When Ca$_{2}$Fe(CN)$_{2}$ (C2/m) is calculated with DFT-r2SCAN (remark: the magnetic order is undecided), the largest atomic magnetic moment is 1.98 Bohr magnetons, the net magnetization is 0.21 T, the spin polarization ratio at the Fermi energy (absolute value) is 10 % and the min(E$_{non}$-FM) − E$_{FM}$ is 4 meV per magnetic atom.
We ran DFT-r2SCAN on the Pd-Cu-Cd compound Pd$_{2}$CuCd (P4/mmm) and found that its volume per atom is 15.0 Å3/atom.
When Mg2FeO4 (C2/c) is calculated with r2SCAN+U, the energy of the lowest non-altermagnetic order relative to the lowest altermagnetic order is -54.2 meV per magnetic atom, the mean altermagnetic band splitting is 0.000 eV, the maximum altermagnetic splitting ΔE$_{max}$ is 0.00 eV and the degree of spin polarisation of a current flowing in the best direction is 0.0 %.
When the scandium vanadium oxide ScVO$_{3}$ (Cc) is calculated with DFT-r2SCAN, the volume per atom is 10.8 Å3/atom.
When the Zr-Co-Al compound Zr$_{2}$CoAl$_{3}$ (R-3m) is calculated with DFT-r2SCAN, the enthalpy of formation is -0.55 eV per atom.
We ran r2SCAN+rVV10 on Cd$_{3}$PCl$_{3}$ (Pm-3m) and found that its enthalpy of formation is -0.92 eV per atom.
We ran r2SCAN+rVV10 on LaTe2 (Pma2) and found that its theoretical E$_{gap}$ is 0.00 eV.
We ran DFT-r2SCAN on the strontium indium fluoride Sr$_{2}$InF$_{7}$ (Aem2) and found that its enthalpy of formation is -3.67 eV per atom.
When the cesium iron tungsten oxide Cs$_{3}$FeWO$_{5}$ (Cmc2$_{1}$) is calculated with r2SCAN+U, the enthalpy of formation is -1.90 eV per atom.
We ran DFT-r2SCAN on KAsS2 (P212121) and found that its crystallographic density D$_{x}$ is 2.60 g/cm³, its E$_{hull}$ (compound itself excluded from the hull) is 47 meV atom⁻¹ and its atomisation energy per atom is 3.13 eV per atom.
When the lithium cobalt fluoride LiCoF$_{4}$ (Pnc2) is calculated with PBE+U, the theoretical E$_{gap}$ is 2.10 eV.
We ran DFT-PBE on the vanadium tungsten boride VWB (Cmcm) and found that its shear modulus is 176 GPa and its modulus of elasticity in tension is 438 GPa.
When the lithium lanthanum tantalum oxide LiLa$_{2}$TaO$_{6}$ (R-3) is calculated with DFT-HSE06, the volume per atom is 12.7 Å3/atom.
When LiF (P63/mmc) is calculated with r2SCAN+rVV10, the crystallographic density D$_{x}$ is 2.34 g/cm³ and the atomisation energy per atom is 4.42 eV per atom. As measured, LiF (Fm-3m) has a cohesive energy of 849 kJ/mol (298 K, enthalpy of atomization at 25 C). As measured, LiF (phase not stated) has a density of 2.64 g/cm³ (single crystal, 4 K).
We ran DFT-r2SCAN on Na$_{2}$S$_{2}$O$_{7}$ (C2) and found that its volume per atom is 17.7 Å3/atom. Experiment gives Na2S2O7 (P-1) a volume of 12.47 Å³/atom (diffraction).
We ran r2SCAN+rVV10 on Gd$_{3}$CCl$_{4}$ (P3m1) and found that its enthalpy of formation is -2.02 eV per atom.
We ran DFT-r2SCAN on the Hf-W-Os compound Hf$_{2}$W$_{2}$Os$_{3}$ (I4/mmm) and found that its magnetization M is 0.00 μB per atom.
We ran DFT-HSE06 on the potassium palladium bromide KPd$_{3}$Br$_{7}$ (R3) and found that its theoretical E$_{gap}$ is 1.01 eV.
When CuBr-IV (P4/nmm) is calculated with r2SCAN+rVV10, the magnetization M is 0.00 μB per atom.
When the sodium cadmium sulfide Na$_{4}$CdS$_{3}$ (Imm2) is calculated with DFT-HSE06, the volume per atom is 24.5 Å3/atom.
We ran derived from a Pourbaix diagram (r2SCAN+U, with tabulated energies of ions and oxides) on LiMnO(AsO$_{4}$) (P-1) and found that its maximum Pourbaix decomposition energy per Mn atom at pH 0 from 1.23 to 1.8 V is 1.81 eV.
When NaGeAsO$_{5}$ (Pbam) is calculated with DFT-r2SCAN, the theoretical E$_{gap}$ is 2.30 eV.
We ran DFT-r2SCAN on the palladium manganese germanide Pd$_{2}$MnGe (P6$_{3}$/mmc) and found that its volume per atom is 16.1 Å3/atom.
We ran DFT-HSE06 on the lutetium tantalum oxide Lu$_{3}$TaO$_{7}$ (Amm2) and found that its theoretical minimum direct energy gap is 5.03 eV.